Calculated properties

Calculations on GaPHI (P3m1) with HSE06+D3 yield a calculated least direct gap of 1.48 eV, a calculated band gap with spin-orbit coupling of 1.12 eV, a density of 4.30 g/cm³ and an energy above competing phases of 48 meV/atom.
In the lab, Al2O5Si (Pnma) shows a band gap of 9.1 eV (single crystal, XPS valence edge plus core-level electron energy loss onset). With hybrid DFT (HSE06), we obtain for Al2O5Si (I41/amd, tetragonal) a calculated least direct gap of 7.60 eV.
With hybrid DFT (HSE06), we obtain for Al2As4GeMg (Pmn21, orthorhombic) a calculated least direct gap of 2.07 eV and a calculated band gap with spin-orbit coupling of 1.60 eV.
With DFT (r2SCAN), we obtain for BiInNi2Th2 (I-42d, tetragonal) a calculated least direct gap of 0.34 eV.